Computed values

Li3As (space group I4/mmm), on the lattice of Li3Sb / revPBE+D3(BJ) / calculated bandgap 1.14 eV
ZrGeO4 (space group Cmmm) / DFT-PBEsol / lattice parameter a 6.537 Å / unit cell dimension b 6.678 Å / lattice constant c 3.060 Å / crystallographic density Dx 5.664 g/cm^3 / nearest-neighbor distance averaged over all atoms 1.942 Å
GeBiInTe4, 2D slab / DFT-PBE / me* 0.24 m_0
Ag2FBr (space group Amm2) / AM05 (remark: doubtful: the cell's symmetry or starting geometry may have kept it from a lower structure) / average volume per atom 19.6 Å³ per atom
CuPt-ordered AlInP2 (space group R3m) / DFT-PBEsol / lattice parameter a 4.010 Å / lattice constant c 19.66 Å / crystallographic density Dx 3.708 g/cm^3 / nearest-neighbor distance averaged over all atoms 2.408 Å
strontium yttrium tantalate (space group Amm2) / DFT-PBEsol / formation energy from the elements -3.13 eV per atom
PdMnLa2Si2 (space group P2_1/c) / DFT-PBE / formation energy from the elements -0.64 eV per atom
V2CaAs2 (space group P-3m1), under biaxial strain of +1.5% in the (0001) plane, other dimensions fixed / SevenNet-0 (machine-learned potential) / E_strained − E_unstrained 3.777 meV per atom / average in-plane normal stress (+ tensile, − compressive) 1.957 GPa
TlCsIF2 (space group Imm2) / HSE06@PBE / calculated minimum direct band gap 2.881 eV
betaII-lithium orthovanadate, +1.5% isotropic strain within the (001) plane / DFT (LDA) / calculated minimum direct band gap 3.931 eV [measured: unstrained Li3VO4 (Pmn21): optical gap = 3.87 eV (single crystal, UV-visible transmission edge)]
Ge2Ga2Te5 (space group P-3m1) / rev-vdW-DF2 / average volume per atom 27.2 Å³ per atom
TaTiC2 (space group R-3m), in the unit cell of ZrTaC2 / DFT-r2SCAN / density of states N(E) averaged over approximately EF ± 0.2 eV 0.316 states/eV per atom
Hf5C4N (space group R-3m) / MACE-MPA-0 (machine-learned potential) / formation energy from the elements -1.22 eV per atom
Al2Y2ScN5 (space group C2/m) / DFT-PBE / average volume per atom 12.1 Å³ per atom
Al2InScN4 (space group Pm), [010] axis strained uniaxially by +2.4% / DFT-PBE / me* 0.25 m_0
Sn2CdCaLi4 (space group R-3m) / DFT-PBE / crystallographic density Dx 4.216 g/cm^3 / nearest-neighbor distance averaged over all atoms 2.857 Å / lattice parameter a 4.840 Å / lattice constant c 24.32 Å / ⟨d⟩ from the Sn site to its 14 NNs 3.196 Å